NaGeSbO5 (Pna21): calculated and measured properties

### Volume
| source | value | notes |
|---|---|---|
| r²SCAN | 14.06 Å³/atom | calculated |
| experiment | 14.04 Å³/atom | diffraction |